DFT results

1. HfZrTi2S8 (Cmm2), -1% biaxial strain in the (001) plane: GFN1-xTB (tight binding) V/N 20.1 Å^3/atom
2. trigonal PbGe2C (P3m1, No. 156): r²SCAN+rVV10 V/N 19.7 Å^3/atom
3. orthorhombic Ta2Ba2O7 (Imma, No. 74): PET-MAD-S 1.6 (machine-learned potential) V/N 14.8 Å^3/atom
4. cubic ZrPbO3 (Pm-3m, No. 221): PBEsol+U+SOC V/N 14.2 Å^3/atom; vs observed: ZrPbO3 (Pbam): volume = 14.27 Å³/atom (100 K, diffraction)
5. orthorhombic Re3B (Cmcm, No. 63), -0.5% uniaxial strain along [100]: PET-MAD-S 1.6 (machine-learned potential) V/N 12.4 Å^3/atom; vs observed: unstrained Re3B (Cmcm): volume = 12.21 Å³/atom (diffraction)
6. diamond cubic Si: DFT-PBEsol V/N 20.1 Å^3/atom; vs observed: volume = 20.02 Å³/atom (diffraction)
7. orthorhombic Ni2CoFe (Pmm2, No. 25), +1% uniaxial strain along [001]: DFT-PBE V/N 11.2 Å^3/atom
8. trigonal MgCdSSe (P3m1, No. 156): PBE+D3(BJ) V/N 25.3 Å^3/atom